We ran DFT (r2SCAN) on SiC [P-4m2] (+0.5% biaxial strain in the (001) plane) and found that its density of states N(E) averaged over approximately E_F ± 0.2 eV is 0.247 states/eV per atom, its strain energy per atom is 0.442 meV/atom and its mean in-plane stress (negative in compression) is 1.137 GPa.
When the Zr-Pt-Pd-Ga compound Zr2PtPdGa2 [P-6m2] is calculated with rSCAN (remark: doubtful: it includes the strain energy of another functional's geometry), the formation energy is -0.89 eV per atom.
We ran TM on CrTe3Se8 [P-3m1] (remark: doubtful: it includes the strain energy of another functional's geometry) and found that its formation energy is -0.14 eV per atom.
When the manganese boride MnB4 [Immm] (uud state) is calculated with HSE12s, the magnetization M is 0.05 μB/atom.
We ran PET-MAD-S 1.6 (machine-learned potential) on Ta2SrSb2O11 [Cm] (remark: without LO-TO splitting) and found that its highest optical phonon frequency at Γ is 973 cm⁻¹.
We ran DFT-PBEsol on sphalerite-type CdSe (+0.8% biaxial strain parallel to (110)) and found that its conduction-band effective mass is 0.05 m₀. Experimentally, CdSe (F-43m) has an electron mass of 0.119 m_e (film, doped, 10.5 nm, 4.2 K, cyclotron resonance).
When the Y-Ti-Co compound Y3TiCo8 [R3m] is calculated with DFT (r2SCAN) (remark: doubtful), the magnetization M is 0.63 μB/atom.
We ran DFT-PBEsol on the Fe-Co-Rh compound Fe5CoRh2 [I4/mmm] (-0.75% biaxial strain parallel to (001)) and found that its density of states N(E) averaged over approximately E_F ± 0.2 eV is 0.683 states/eV per atom, its spin polarisation in the vicinity of the Fermi level is -51.74 %, its maximum spin magnetic moment on a single atom is 2.879 μB, its strain energy per atom is 1.318 meV/atom and its mean in-plane stress (negative in compression) is -2.103 GPa.
When Pd2Mg2TeSeO12 [C2] is calculated with DFT-PBEsol, the formation energy is -1.19 eV per atom.
We ran r2SCAN+rVV10 on the barium tin oxide BaSnO2 [Pmmn] (remark: doubtful: two programs disagree under rev-vdW-DF2) and found that its unit cell dimension a is 3.930 Å.
When AgCo2GaTe4 [I-42m] is calculated with SevenNet-0 (machine-learned potential) (remark: not the ground state), the elastic stiffness constant C44 is 18.25 GPa, the Poisson's ratio ν_H in the Hill approximation is 0.364, the speed of sound (longitudinal, polycrystalline) is 3.388 km s⁻¹, the isotropic aggregate V_S is 1.567 km s⁻¹ and the Debye characteristic temperature from elastic data is 174.2 K.
When the Rh-Pd compound RhPd3 [Pmmn] is calculated with DFT-PBEsol, the unit cell dimension a is 4.491 Å, the length of lattice vector b is 5.436 Å, the c lattice constant is 4.725 Å, the mass per unit volume is 12.15 g cm⁻³, the average nearest-neighbour interatomic distance is 2.712 Å and the shortest interatomic distance involving Rh is 2.718 Å.
We ran DFT-PBEsol on the Rh-Zn compound RhZn7 [Fm-3m] (remark: doubtful) and found that its density of states N(E) averaged over approximately E_F ± 0.2 eV is 0.321 states/eV per atom.
When the Pr-Cu-Al compound PrCuAl3 [I4mm] is calculated with DFT-PBEsol, the computed E_g is 0.00 eV.
When Ti4InN2S [P-6m2] (+2.4% biaxial strain in the (11-20) plane) is calculated with vdW-DF-cx, the density of states N(E) averaged over approximately E_F ± 0.2 eV is 0.540 states/eV per atom, the strain energy per atom is 14.78 meV/atom and the mean in-plane stress (negative in compression) is 7.523 GPa.
When PbSnCaSrTe4 [P2/m] is calculated with GLLB-SC, the computed E_g is 2.16 eV.
We ran SOGGA on the tin manganese telluride Sn2MnTe4 [C2/m] (↑↑ spin arrangement) and found that its magnetization M is 0.51 μB/atom.
When the lithium actinium antimonide Li3AcSb2 [P-3m1] (lattice fixed to that of Li3AcBi2) is calculated with SevenNet-l3i5 (machine-learned potential), the G_H is 13.39 GPa, the Young's modulus (Voigt–Reuss–Hill average) is 34.74 GPa, the elastic stiffness constant C11 is 48.78 GPa, the elastic stiffness constant C12 is 16.84 GPa, the elastic stiffness constant C13 is 18.28 GPa and the elastic stiffness constant C33 is 52.82 GPa.
We ran DFT (LDA) on Ge2CuS3 [P-3m1] and found that its computed E_g is 0.00 eV.
We ran PBEsol+D3(BJ) on CSe [Pnma] (remark: doubtful: it relaxed to a cell whose proportions differ from the given one's by over 8%) and found that its volume is 20.2 Å³/atom.
When the calcium aluminum chloride CaAlCl5 [C2/c] (lattice fixed to that of CaTiCl5) is calculated with DFT-PBEsol, the conduction-band effective mass is 0.53 m₀.
When Au2Al [P63/mmc] is calculated with DFT (LDA), the density of states N(E) averaged over approximately E_F ± 0.2 eV is 0.220 states/eV per atom.
When NiBa4SbO8 [Cmmm] is calculated with DFT (r2SCAN), the harmonic average of the effective mass of holes over crystal directions is 0.883 m₀ and the maximum spin magnetic moment on a single atom is 1.011 μB.
We ran DFT-PBEsol on the Re-Fe-Pt-Ni compound Re4Fe2PtNi3 [P4mm] and found that its formation energy is 0.12 eV per atom.
When SbAs3Se6 [P21/m] is calculated with DFT (LDA) (remark: doubtful: it includes the strain energy of another functional's geometry), the formation energy is -0.12 eV per atom.
We ran r2SCAN+rVV10 on SnO [Pmn21] and found that its volume is 18.9 Å³/atom. Experiment gives SnO (P4/nmm) a volume of 17.46 Å³/atom (diffraction).
When Zn4S2SeTe [P3m1] is calculated with PET-MAD-S 1.6 (machine-learned potential), the lowest zone-centre optic mode frequency (negative when imaginary) is 26.66 cm⁻¹.
When InAlNSb [P21/m] is calculated with DFT-PBEsol, the volume is 18.8 Å³/atom.
We ran DFT-PBEsol on Zr2FeCo [P4/mmm] and found that its volume is 15.4 Å³/atom.
When the gadolinium manganese silicide GdMn2Si2 [I4/mmm] (+1.6% biaxial strain parallel to (001)) is calculated with DFT-PBEsol, the magnetization M is 2.08 μB/atom. Experimentally, unstrained GdMn2Si2 (ThCr2Si2 type, I4/mmm) has a saturation moment per atom of 0.874 μB (powder, 4.2 K, at 20 kOe, Faraday method).
We ran DFT (LDA) on HfInTe2 [R-3m] (remark: doubtful: it includes the strain energy of another functional's geometry) and found that its formation energy is -0.44 eV per atom.
We ran SevenNet-0 (machine-learned potential) on the Ru-Co-Ni compound Ru2Co3Ni2 [R3m] (remark: not the ground state) and found that its G_H is 45.22 GPa, its Young's modulus (Voigt–Reuss–Hill average) is 126.9 GPa, its elastic stiffness constant C11 is 302.5 GPa, its elastic stiffness constant C12 is 196.2 GPa, its elastic stiffness constant C13 is 161.5 GPa and its elastic stiffness constant C33 is 320.9 GPa.